Simulation summary

[rVV10] Hf2S3Se in P3m1: ΔHf = -1.61 eV per atom
[rev-vdW-DF2] AlBiSb2Te6 in R3m: D(E) averaged from about 0.2 eV below to about 0.2 eV above EF = 0.057 states/eV per atom
[DFT (PBEsol)] GeN4Si2 in Cc, -1% uniaxial strain along [001]: cell length a = 6.523 angstrom, cell parameter along the b axis = 9.352 angstrom, c = 5.629 angstrom, ρ_calc = 4.347 g cm⁻³, nearest-neighbor distance averaged over all atoms = 1.749 angstrom, minimum first-shell distance around N = 1.720 angstrom
[MACE-MPA-0 (machine-learned potential)] CdPbS2 in P-4m2 (remark: without LO-TO splitting): ω_max(Γ) = 231 cm⁻¹
[DFT (PBE)] CdPbS5Sn2Zn in I4mm: ρ_calc = 5.546 g cm⁻³, nearest-neighbor distance averaged over all atoms = 2.590 angstrom, cell length a = 4.091 angstrom, c = 28.00 angstrom, average distance from the Zn site to its 6 nearest neighbors = 2.721 angstrom
[DFT (LDA)] Mo3SnTe8, sheet (remark: doubtful): WF = 4.79 eV
[SCAN] InAlO3 in R3c, -1% uniaxial strain along [1-100]: calculated smallest direct gap = 3.081 eV
[DFT (LDA)] SnTe2Zn in R3m: electron effective mass m* = 0.30 m₀
[DFT (LDA)] FeNiB in Fmmm: D(E) averaged from about 0.2 eV below to about 0.2 eV above EF = 0.974 states/eV per atom, spin polarization P close to the Fermi level = -12.58 %, largest single-site spin moment (m_max) = 1.392 μ_B
[GFN1-xTB (tight binding)] w-BN in P63mc (remark: without LO-TO splitting): ω_max(Γ) = 1034 cm⁻¹; vs expt.: BN (hexagonal, AA' stacking, P63/mmc): highest zone-centre phonon = 1367 cm⁻¹ (infrared spectroscopy)
[optB88-vdW] MoN in I4/mmm (remark: doubtful: it includes the strain energy of another functional's geometry): relative energy E_rel (reference: P63mc structure) = 266.6 meV per atom
[AM05] GeO8SiSn2 in Cmm2, +2% biaxial strain in the (001) plane: electron effective mass m* = 0.19 m₀
[DFT (PBEsol)] Cs2LiInCl4 in P4mm: calculated band-gap energy = 2.87 eV
[DFT (PBE)] CuPt-ordered Al0.5Ga0.5As: calculated band-gap energy = 0.67 eV
[DFT (PBE)] Ba4KOSb3 in I4/mcm: ΔHf = -1.34 eV per atom
[GW (G0W0@PBE)] 1T-HfS2 in P-3m1: calculated band-gap energy = 1.81 eV; vs expt.: band gap = 1.99 eV (1T, CdI2-type, 300 K, optical absorption)